Simulation summary

crystal & space group & case & functional & result & expt. \\
\hline
tetragonal CsCuBr$_{3}$ (cesium copper tribromide) & #140 & - & r2SCAN+rVV10 & bulk modulus K 21 GPa & - \\
trigonal K$_{2}$FeS$_{2}$F & #164 & - & r2SCAN & maximum local magnetic moment 3.81 Bohr magnetons; saturation magnetisation μ_0M_s 0.00 T; lowest energy among non-FM spin configurations, referenced to FM -77 meV per magnetic atom & - \\
rhombohedral Zr$_{3}$N$_{3}$SF & #166 & - & r2SCAN+rVV10 & magnetic moment per atom 0.00 μB/atom & - \\
monoclinic RuSi$_{4}$P$_{4}$ & #4 & - & HSE06 & computed direct gap E$_{g}$^dir 1.88 eV & - \\
Sr2IrNbO6 & P21/m & - & r2SCAN & volume per atom 12.7 Å³ per atom & - \\
cubic RuBe$_{3}$ & #221 & - & r2SCAN & volume per atom 9.4 Å³ per atom & - \\
Mn2Sc7S10 & C2/m & - & r2SCAN & formation energy -1.94 eV atom⁻¹ & - \\
cubic NdMg$_{2}$Cd & #225 & - & r2SCAN & density 5.30 g/cc; signed distance to the hull of all other phases (positive above) 69 meV atom⁻¹; total DOS at the Fermi energy 0.39 per eV per atom & - \\
orthorhombic Cs$_{2}$Ag$_{2}$ZrTe$_{4}$ & #21 & - & r2SCAN & G-modulus 11 GPa; Young's modulus 28 GPa & - \\
rhombohedral YCl (yttrium monochloride) & #166 & - & PBE & maximum local magnetic moment 0.25 Bohr magnetons; saturation magnetisation μ_0M_s 0.15 T; absolute spin polarisation at the Fermi level 78 %; lowest energy among non-FM spin configurations, referenced to FM 0.0 meV per magnetic atom & - \\
monoclinic ZnNiS$_{2}$ & #7 & - & r2SCAN & volume per atom 18.5 Å³ per atom & - \\
zavaritskite (bismuth oxyfluoride) & - & - & r2SCAN & volume per atom 15.2 Å³ per atom & volume 14.66 Å³/atom (diffraction) \\
Ni2BeZn & Fm-3m & - & r2SCAN & volume per atom 10.3 Å³ per atom & - \\
cubic Cs$_{2}$BiCuBr$_{6}$ & #225 & NM calculation & r2SCAN & density 5.01 g/cc; crystal binding energy relative to isolated atoms 2.82 eV atom⁻¹ & - \\
hexagonal Zr$_{5}$Si$_{3}$B & #193 & - & r2SCAN & volume per atom 17.5 Å³ per atom & - \\
hexagonal CrI$_{2}$ (chromium(II) iodide) & #193 & - & r2SCAN+rVV10 & maximum local magnetic moment 3.92 Bohr magnetons; saturation magnetisation μ_0M_s 0.50 T; absolute spin polarisation at the Fermi level 100 %; lowest energy among non-FM spin configurations, referenced to FM 78 meV per magnetic atom & CrI2 (Cmc21): ordered moment 2.95 μB (for Cr, 8 K, time-of-flight neutron powder diffraction) \\
Ca2AsBr & R-3m & - & r2SCAN+rVV10 & density 3.51 g/cc; signed distance to the hull of all other phases (positive above) 10 meV atom⁻¹; crystal binding energy relative to isolated atoms 4.05 eV atom⁻¹ & - \\
monoclinic YBiSe$_{3}$ & #11 & - & r2SCAN+rVV10 & volume per atom 29.0 Å³ per atom & - \\
monoclinic Cr$_{2}$H(NH$_{2}$)$_{5}$ & #6 & - & r2SCAN+rVV10 & computed energy gap 2.75 eV & - \\
AlB2-type yttrium disilicide & - & - & r2SCAN & volume per atom 19.1 Å³ per atom & volume 17.71 Å³/atom (diffraction) \\
orthorhombic Cs$_{2}$TiN$_{2}$ & #72 & - & PBE & density 4.30 g/cc; signed distance to the hull of all other phases (positive above) 131 meV atom⁻¹; crystal binding energy relative to isolated atoms 4.04 eV atom⁻¹ & - \\
rhombohedral Be$_{10}$O$_{7}$N$_{2}$ & #160 & - & PBE & volume per atom 7.0 Å³ per atom & - \\
orthorhombic ThVS$_{3}$ & #62 & - & r2SCAN & maximal altermagnetic spin-splitting energy 0.14 eV; mean altermagnetic band splitting 0.021 eV; E(lowest non-altermagnetic order) − E(lowest altermagnetic order) 0.1 meV per magnetic atom & - \\
tetragonal Tl$_{2}$CuF$_{4}$ & #139 & - & r2SCAN+rVV10 & computed direct gap E$_{g}$^dir 0.97 eV & - \\
monoclinic double perovskite Sr$_{2}$MnTeO$_{6}$ & - & - & HSE06 & volume per atom 13.0 Å³ per atom & - \\
V5Co4Ge4 & I-42m & - & r2SCAN & volume per atom 13.4 Å³ per atom & - \\
tetragonal GdZnBr$_{5}$ & #82 & - & r2SCAN & maximum local magnetic moment 6.97 Bohr magnetons; saturation magnetisation μ_0M_s 0.00 T; lowest energy among non-FM spin configurations, referenced to FM -1 meV per magnetic atom & - \\
tetragonal MnFe$_{3}$Co & #123 & - & r2SCAN & density 7.99 g/cc; crystal binding energy relative to isolated atoms 4.44 eV atom⁻¹; total DOS at the Fermi energy 0.47 per eV per atom & - \\
orthorhombic NbRhSi & #62 & - & PBE & density 8.35 g/cc; signed distance to the hull of all other phases (positive above) -166 meV atom⁻¹; crystal binding energy relative to isolated atoms 6.64 eV atom⁻¹; total DOS at the Fermi energy 0.22 per eV per atom & - \\
orthorhombic Li$_{2}$MgBr$_{4}$ & #65 & - & r2SCAN & formation energy -1.73 eV atom⁻¹ & - \\
cubic double perovskite Sr$_{2}$MnMoO$_{6}$ & #225 & - & HSE06 & maximum local magnetic moment 4.14 Bohr magnetons; saturation magnetisation μ_0M_s 0.00 T & Sr2MnMoO6 (P21/c): ordered moment 4.17 μB (for Mn, 1.8 K, neutron powder diffraction) \\
RhNbO4 & P-1 & gap: HSE06, wavelength: 589, thickness: 500 & r2SCAN with independent particles and HSE06's gap, at long wavelengths & long-wavelength refractive index (IPA) 2.83; long-wavelength birefringence in the independent-particle approximation 0.184 & - \\